Simulation summary

Q: What does DFT-PBEsol give for Mg₂Sn₃S₄Se in Imm2, No. 44?
A: The volume per atom is 22 Å³ per atom.

Task: estimate the DFT-r2SCAN result for wurtzite GaN in P63mc.
Answer: volume per atom 11 Å³ per atom
When GaN (P63mc) is measured, the volume is 11.52 Å³/atom (diffraction).

Task: estimate the SevenNet-l3i5+D3(BJ) (machine-learned potential) result for Ge₂CO₆ in C2, No. 5 (+1.6% biaxial strain in the (001) plane).
Answer: volume per atom 12 Å³ per atom

Task: estimate the DFT-PBE result for PdNiSi in F-43m, No. 216.
Answer: volume per atom 15 Å³ per atom

Q: What does DFT-r2SCAN give for SnSi3Ge4 in Cm (+0.75% biaxial strain in the (100) plane)?
A: The volume per atom is 23 Å³ per atom.

Q: What does rVV10 give for Ge₂As₂Te₅ in P-3m1, No. 164 (P-3m1 order with 43% unlike pairs)?
A: The volume per atom is 29 Å³ per atom.

Task: estimate the DFT-PBEsol result for B2 rhodium aluminide (at 3 GPa).
Answer: volume per atom 13 Å³ per atom

Task: estimate the DFT-PBE result for LiFeAs in P4/nmm.
Answer: volume per atom 15 Å³ per atom
Experiment gives it a volume of 14.94 Å³/atom (100 K, diffraction).

Q: What does SevenNet-l3i5+D3(BJ) (machine-learned potential) give for indium(III) nitride (InN) (+0.5% biaxial strain in the (11-20) plane)?
A: The volume per atom is 16 Å³ per atom.
In experiments on unstrained InN (P63mc), the volume is 15.39 Å³/atom (diffraction).

Q: What does DFT-r2SCAN give for silver(I) nitrite (AgNO₂) in Imm2, No. 44?
A: The volume per atom is 13 Å³ per atom.
Experiment gives it a volume of 14.10 Å³/atom (diffraction).

Q: What does DFT-PBEsol give for GeSc2Se2Te2 in Imm2 (at 2 GPa)?
A: The volume per atom is 25 Å³ per atom.

Task: estimate the rigid-ion Morse (force field) result for Ba₂ZrTiO₆ in Fm-3m, No. 225 (+1.5% uniaxial strain along [110]).
Answer: volume per atom 14 Å³ per atom

Task: estimate the DFT-PBEsol result for RuVCN in P3m1, No. 156.
Answer: volume per atom 9 Å³ per atom

Q: What does DFT-PBE give for In2Te5 in I4/m?
A: The volume per atom is 37 Å³ per atom.
In the lab, In2Te5 (C2/c) shows a volume of 35.19 Å³/atom (diffraction).

Task: estimate the PET-MAD-S 1.6 (machine-learned potential) result for Hf₃Ti₄N₇ in R-3m, No. 166 (-0.8% biaxial strain in the (0001) plane).
Answer: volume per atom 10 Å³ per atom

Q: What does GFN1-xTB (tight binding) give for SbPt₇ in Fm-3m, No. 225?
A: The volume per atom is 16 Å³ per atom.

Task: estimate the PET-OMat-S (machine-learned potential) result for RuNi₂Si₆ in P-3m1, No. 164 (+1.6% biaxial strain in the (0001) plane).
Answer: volume per atom 14 Å³ per atom

Q: What does PBE+D3 give for cassiterite (stannic oxide)?
A: The volume per atom is 12 Å³ per atom.
In experiments on it, the volume is 11.92 Å³/atom (diffraction).

Task: estimate the DFT-PBEsol result for ZrPtSi₂ in Pmc2₁, No. 26.
Answer: volume per atom 16 Å³ per atom

Q: What does DFT-PBE give for hcp elemental silver in P6₃/mmc, No. 194?
A: The volume per atom is 18 Å³ per atom.
In experiments on Ag (P63/mmc), the volume is 17.81 Å³/atom (diffraction).

Task: estimate the rev-vdW-DF2 result for CuCrNI in R3m, No. 160 (at 4 GPa) (remark: not the ground state).
Answer: volume per atom 16 Å³ per atom

Q: What does MACE-MPA-0 (machine-learned potential) give for Cd₂Mg₂S₃Se in P3m1, No. 156?
A: The volume per atom is 26 Å³ per atom.

Task: estimate the DFT-PBEsol result for dhcp aluminium.
Answer: volume per atom 16 Å³ per atom
Experiment gives Al (Fm-3m) a volume of 16.60 Å³/atom (diffraction).

Q: What does DFT-PBE give for Si2GeSn in P3m1 (+0.75% uniaxial strain along [11-20])?
A: The volume per atom is 25 Å³ per atom.